Simulation summary

At the r²SCAN level, K2MgF4 (I4/mmm) shows a bulk modulus K of 53 GPa.

At the r²SCAN level, MnFe3Al4 (P4/mmm) shows a bulk modulus K of 131 GPa.

At the r2SCAN+rVV10 level, CdCl2-type nickel(II) chloride shows a bulk modulus K of 32 GPa. Experiment gives it a bulk modulus of 25.3 GPa.

According to r²SCAN, HoNi2Al5 (No. 71) has a bulk modulus K of 112 GPa.

At the r2SCAN+U level, BaNi2(AsO4)2 (No. 148) shows a bulk modulus K of 70 GPa.

At the r2SCAN+rVV10 level, AgPbCuHgTe4 (I-4) shows a bulk modulus K of 46 GPa.

At the r²SCAN level, Sc2Ti2O7 (No. 227) shows a bulk modulus K of 211 GPa.

According to r2SCAN+rVV10, Ta8Ru (I4/mmm) has a bulk modulus K of 221 GPa.

According to r²SCAN, BaHfSi3O9 (P-6c2) has a bulk modulus K of 112 GPa.

At the r2SCAN+rVV10 level, HgCdTe2 (No. 160) shows a bulk modulus K of 43 GPa.

At the r²SCAN level, CoIrBe2 (No. 225) shows a bulk modulus K of 204 GPa.

At the r²SCAN level, L21 PrAg2In shows a bulk modulus K of 77 GPa.

According to GGA-PBEsol, Zr4PtCu (No. 97) has a bulk modulus K of 137 GPa.

At the r²SCAN level, trigonal cesium antimony bromide (No. 164) shows a bulk modulus K of 12 GPa. Experiment gives Cs3Sb2Br9 (P-3m1) a bulk modulus of 13.1 GPa (trigonal layered halide perovskite, powder, high-pressure synchrotron XRD).

At the r²SCAN level, GaAl31N32 (No. 215) shows a bulk modulus K of 210 GPa.

At the r2SCAN+rVV10 level, In8Te3Se16S (No. 87) shows a bulk modulus K of 26 GPa.

According to r2SCAN+U, Na12Co4NbO4(CO3)4(PO4)3 (No. 1) has a bulk modulus K of 67 GPa.

At the r²SCAN level, Gd2Sn (P63/mmc) shows a bulk modulus K of 60 GPa.

At the r²SCAN level, ZrVSi (P4/nmm) shows a bulk modulus K of 155 GPa.

At the r²SCAN level, Hg2Ru2O7 (Fd-3m) shows a bulk modulus K of 182 GPa.

According to r2SCAN+rVV10, Ag2HgGeS4 (No. 7) has a bulk modulus K of 59 GPa.

At the r2SCAN+rVV10 level, Hg2SnGeAs4 (No. 82) shows a bulk modulus K of 61 GPa.

According to r2SCAN+rVV10, V2AlN (P63/mmc) (no spin) has a bulk modulus K of 194 GPa.

At the r²SCAN level, MgZn2(AsO4)2 (No. 14) shows a bulk modulus K of 75 GPa.